Within PET-OMAD-S (machine-learned potential), Ga2AlAsSeS2 (Cm) is found to have a volume of 22.6 Å³/atom. CoPd5 (P-62m) (+1.5% biaxial strain in the (10-10) plane) was studied in MEAM (force field), where its volume equals 14.2 Å³/atom. HfTiSi2O8 (C222) (-2.25% uniaxial deformation along [010]) was studied in PET-MAD-S 1.6+D3(BJ) (machine-learned potential), where its volume equals 10.5 Å³/atom. ScAlSn (I4/mmm) was studied in r2SCAN, where its volume equals 21.0 Å³/atom. ordered InP0.6As0.4 (Imm2) was studied in PET-OMAD-S (machine-learned potential), where its volume equals 26.5 Å³/atom. Within PET-OMAD-S (machine-learned potential), γ-silicon nitride (Fd-3m) (+0.8% uniaxial deformation along [001]) is found to have a volume of 8.3 Å³/atom. In the lab, unstrained Si3N4 (P63/m) shows a volume of 10.39 Å³/atom (200 K, diffraction). Within PET-OMAD-S (machine-learned potential), CsRbSn2O3 (R-3m) is found to have a volume of 24.3 Å³/atom. Within LDA, BaPtH4 (Immm) is found to have a volume of 13.1 Å³/atom. Cd4Co (I4/m) (+2.25% biaxial strain parallel to (001)) was studied in PET-OMat-S (machine-learned potential), where its volume equals 20.1 Å³/atom. MgWN2 (P6_3mc) was studied in r2SCAN, where its volume equals 10.8 Å³/atom. ordered In1.5Ga0.5Te3 (R3) was studied in PBEsol, where its volume equals 30.7 Å³/atom. Within r2SCAN, BaAgGe3 (Fmm2) is found to have a volume of 23.0 Å³/atom. Within r2SCAN, YInSe2 (R3m) is found to have a volume of 28.8 Å³/atom. Within PBEsol, BaBiO2Cl (I4mm) is found to have a volume of 21.1 Å³/atom. H4GeNCl3 (R3) (at 2 GPa) was studied in HSE06+D3, where its volume equals 15.5 Å³/atom. Within PBEsol, Ru5Ni (P-6m2) is found to have a volume of 12.9 Å³/atom. Within SOGGA, MgHfPd2 (Fm-3m) is found to have a volume of 16.5 Å³/atom. Within PBEsol, chalcopyrite zinc tin nitride (I-42d) (+0.5% biaxial strain parallel to (001)) is found to have a volume of 13.4 Å³/atom. Ru2AuAl3 (Cmmm) was studied in PBEsol, where its volume equals 13.8 Å³/atom. Within HSE06, Ta8Ga (I4/mmm) is found to have a volume of 17.8 Å³/atom. Within HSE06, TiNb (I4/mmm) is found to have a volume of 17.5 Å³/atom. Within r²SCAN+rVV10, ZrPd5 (Cmmm) is found to have a volume of 15.5 Å³/atom. Within PET-MAD-S 1.6 (machine-learned potential), Ba3Sr (P4/mmm) is found to have a volume of 61.0 Å³/atom. Within r²SCAN+rVV10, HfSnSSe3 (P3m1) (P = 1.5 GPa) is found to have a volume of 24.0 Å³/atom.